Simulation summary

AuO2F6 [P-1, triclinic], +3% biaxial strain in the (001) plane by r²SCAN+D3(BJ) => unit-cell parameter a 4.860 Å, b lattice parameter 5.111 Å, c 4.943 Å, ρ 4.916 g/cm^3, average nearest-neighbor distance 1.752 Å, shortest F–neighbor distance in the first coordination shell 1.918 Å; vs expt.: AuO2F6 (P-1): a = 4.933, b = 4.973, c = 5.006 Å (diffraction, on the paper's own axes)
WVS3Se [P3m1, trigonal], +1.6% biaxial strain in the (0001) plane by PBE+D3(BJ) => unit-cell parameter a 3.228 Å, c 12.03 Å, ρ 6.268 g/cm^3, average nearest-neighbor distance 2.405 Å, shortest W–neighbor distance in the first coordination shell 2.422 Å, first-shell W bond distance (max.) 2.423 Å
FeZnGeO4 [Pnma, orthorhombic] by PBE+U => unit-cell parameter a 10.72 Å, b lattice parameter 6.211 Å, c 4.998 Å
As8Te9 [R-3m] by PBE+D3(BJ) => unit-cell parameter a 4.027 Å, c 94.85 Å, ρ 6.537 g/cm^3, average nearest-neighbor distance 2.829 Å, shortest As–neighbor distance in the first coordination shell 2.632 Å, first-shell As bond distance (max.) 2.965 Å
LiBaBi intermetallic [P-62m, hexagonal], +1% uniaxial strain along [0001] by GGA-PBE => unit-cell parameter a 8.361 Å, c 5.127 Å, ρ 5.669 g/cm^3, average nearest-neighbor distance 3.345 Å, shortest Bi–neighbor distance in the first coordination shell 3.243 Å, first-shell Bi bond distance (max.) 3.580 Å
Ga3N2Sb [P3m1, trigonal] by r²SCAN+rVV10 => unit-cell parameter a 3.158 Å, c 11.43 Å, ρ 6.037 g/cm^3, average nearest-neighbor distance 2.075 Å, shortest N–neighbor distance in the first coordination shell 1.935 Å, first-shell N bond distance (max.) 1.987 Å
RuCo2NiSi8 [P4/mmm], at 8 GPa by GGA-PBEsol => unit-cell parameter a 5.297 Å, c 5.415 Å, ρ 5.489 g/cm^3, average nearest-neighbor distance 2.289 Å, shortest Co–neighbor distance in the first coordination shell 2.278 Å, first-shell Co bond distance (max.) 2.278 Å
ordered MgSe0.75Te0.25 [P3m1, trigonal], -0.8% uniaxial strain along [1-100] by GGA-PBEsol => unit-cell parameter a 4.282 Å, c 13.90 Å, ρ 3.453 g/cm^3, average nearest-neighbor distance 2.593 Å, shortest Mg–neighbor distance in the first coordination shell 2.573 Å, first-shell Mg bond distance (max.) 2.794 Å
RbSnBr3 [Pm-3m], +1% biaxial strain in the (111) plane by GGA-PBE => unit-cell parameter a 5.893 Å, ρ 3.603 g/cm^3, average nearest-neighbor distance 3.184 Å, shortest Rb–neighbor distance in the first coordination shell 4.134 Å, first-shell Rb bond distance (max.) 4.199 Å, perpendicular strain ε⊥ along the (111) normal -1.331 %
lanthanum yttrium scandium oxide LaYSc2O6 [P-6m2, hexagonal], +1% uniaxial strain along [1-100] by GGA-PBE => unit-cell parameter a 3.700 Å, c 24.73 Å, ρ 4.718 g/cm^3, average nearest-neighbor distance 2.129 Å, shortest Y–neighbor distance in the first coordination shell 2.328 Å, first-shell Y bond distance (max.) 2.347 Å
ordered SrZr0.5Hf0.5O3 [P4/mmm, tetragonal], at 8 GPa by r²SCAN => unit-cell parameter a 4.070 Å, c 8.142 Å, ρ 6.660 g/cm^3, average nearest-neighbor distance 2.198 Å
sodium bismuth tin oxide NaBiSn2O6 [P4mm, tetragonal] by r²SCAN => unit-cell parameter a 5.754 Å, c 4.078 Å, ρ 6.955 g/cm^3, average nearest-neighbor distance 2.106 Å, shortest Na–neighbor distance in the first coordination shell 2.602 Å, first-shell Na bond distance (max.) 2.905 Å
SnHgSeTe [Pmm2, orthorhombic], +3% uniaxial strain along [010] by r²SCAN => unit-cell parameter a 4.419 Å, b lattice parameter 5.943 Å, c 4.480 Å, ρ 7.423 g/cm^3, average nearest-neighbor distance 2.857 Å, first-shell Se bond distance (max.) 2.971 Å
B2NP [Cmm2], at 3 GPa by r²SCAN+D3(BJ) => unit-cell parameter a 2.811 Å, b lattice parameter 6.744 Å, c 4.999 Å, ρ 2.334 g/cm^3, average nearest-neighbor distance 1.551 Å, shortest B–neighbor distance in the first coordination shell 1.448 Å
tetragonal TiRh, -3% biaxial strain in the (110) plane by GGA-PBE => unit-cell parameter a 2.974 Å, c 3.313 Å, ρ 8.565 g/cm^3, average nearest-neighbor distance 2.620 Å, shortest Ti–neighbor distance in the first coordination shell 2.620 Å, first-shell Ti bond distance (max.) 2.974 Å; vs expt.: unstrained TiRh (P4/mmm): a = 2.951, c = 3.354 Å (diffraction); unstrained TiRh (phase not stated): density = 8.31 g/cm³
cobalt nickel germanide CoNiGe2 [Pmc21, orthorhombic] by LDA => unit-cell parameter a 3.338 Å, b lattice parameter 5.794 Å, c 5.190 Å, ρ 8.696 g/cm^3, average nearest-neighbor distance 2.290 Å, shortest Co–neighbor distance in the first coordination shell 2.284 Å
TiCoAl4 intermetallic [R-3m, rhombohedral] by GGA-PBE => unit-cell parameter a 3.652 Å, c 26.74 Å, ρ 3.464 g/cm^3, average nearest-neighbor distance 2.519 Å
scandium gallium aluminum nitride Sc2GaAl3N6 [C2/m, monoclinic], C2/m order with 43% unlike pairs by GGA-PBE => unit-cell parameter a 9.481 Å, b lattice parameter 4.330 Å, c 6.044 Å, ρ 4.576 g/cm^3, average nearest-neighbor distance 2.071 Å
gallium aluminum oxide GaAlO3 [Cm, monoclinic], -2% biaxial strain in the (001) plane by GGA-PBE => unit-cell parameter a 11.98 Å, b lattice parameter 2.951 Å, c 5.838 Å, ρ 4.791 g/cm^3, average nearest-neighbor distance 1.833 Å, shortest O–neighbor distance in the first coordination shell 1.779 Å
MoReS2Se2 [P3m1, trigonal] by PBE+D3(BJ) => unit-cell parameter a 3.182 Å, c 12.43 Å, ρ 7.683 g/cm^3, average nearest-neighbor distance 2.437 Å
BiOCl, free-standing 2D crystal by GGA-PBEsol => unit-cell parameter a 3.843 Å, average nearest-neighbor distance 2.552 Å, thickness excluding van der Waals radii 5.289 Å
zirconium titanium platinum silicide ZrTi2PtSi4 [Pm, monoclinic] by GGA-PBE => unit-cell parameter a 5.275 Å, b lattice parameter 3.740 Å, c 6.389 Å, ρ 6.567 g/cm^3, average nearest-neighbor distance 2.578 Å, β (conventional cell) 97.40 degrees
tin iron manganese oxide SnFe3Mn4O12 [Im-3, cubic] by PBE+U => unit-cell parameter a 7.534 Å
cadmium zinc sulfide Cd2ZnS3 [I-4m2, tetragonal], -1.5% biaxial strain in the (001) plane by GGA-PBE => unit-cell parameter a 3.991 Å, c 17.76 Å, ρ 4.535 g/cm^3, average nearest-neighbor distance 2.459 Å, shortest Cd–neighbor distance in the first coordination shell 2.539 Å, first-shell Cd bond distance (max.) 2.543 Å
gallium sulfide GaS [R-3m, rhombohedral], +1.2% biaxial strain in the (0001) plane by PBE+D3(BJ) => unit-cell parameter a 3.660 Å, c 22.92 Å, ρ 3.814 g/cm^3, average nearest-neighbor distance 2.369 Å, shortest Ga–neighbor distance in the first coordination shell 2.369 Å, first-shell Ga bond distance (max.) 2.450 Å; vs expt.: unstrained GaS (3-layer polytype, R-3m): a = 3.605, c = 23.45 Å (powder X-ray diffraction); unstrained GaS (hexagonal (lamellar), P63/mmc): density = 3.86 g/cm³
lanthanum scandium aluminum oxide La2ScAlO6 [P4/mmm, tetragonal] by GGA-PBEsol => unit-cell parameter a 3.929 Å, c 7.735 Å, ρ 6.199 g/cm^3, average nearest-neighbor distance 2.072 Å
ordered In0.5Ga0.5Se0.25Te0.75 [Fmm2, orthorhombic] by GGA-PBE => unit-cell parameter a 6.713 Å, b lattice parameter 11.96 Å, c 12.08 Å, ρ 5.689 g/cm^3, average nearest-neighbor distance 2.770 Å, shortest Ga–neighbor distance in the first coordination shell 2.466 Å
WAsI [Pm, monoclinic], -4.5% biaxial strain in the (001) plane by r²SCAN+D3(BJ) => unit-cell parameter a 5.960 Å, b lattice parameter 3.275 Å, c 13.49 Å, ρ 9.729 g/cm^3, average nearest-neighbor distance 2.624 Å, shortest I–neighbor distance in the first coordination shell 2.718 Å
antifluorite Mg2Pb by GGA-PBE => unit-cell parameter a 6.913 Å, ρ 5.142 g/cm^3, average nearest-neighbor distance 2.994 Å; vs expt.: a = 6.836 Å (antifluorite, 298 K), density = 5.1 g/cm³ (antifluorite)
FeCoPtNi5 intermetallic [P4/mmm, tetragonal], -1.2% uniaxial strain along [110] by GGA-PBE => unit-cell parameter a 3.580 Å, c 7.248 Å, ρ 10.78 g/cm^3, average nearest-neighbor distance 2.505 Å, shortest Ni–neighbor distance in the first coordination shell 2.501 Å, first-shell Ni bond distance (max.) 2.594 Å
lanthanum yttrium tantalum oxide LaYTa2O8 [P2, monoclinic], +1.6% uniaxial strain along [001] by GGA-PBEsol => unit-cell parameter a 5.178 Å, b lattice parameter 5.521 Å, c 5.465 Å, ρ 7.691 g/cm^3, average nearest-neighbor distance 1.996 Å, shortest Y–neighbor distance in the first coordination shell 2.300 Å
barium manganese fluoride Ba2Mn7F18 [P-1, triclinic] by PBE+U => unit-cell parameter a 7.324 Å, b lattice parameter 7.643 Å, c 7.899 Å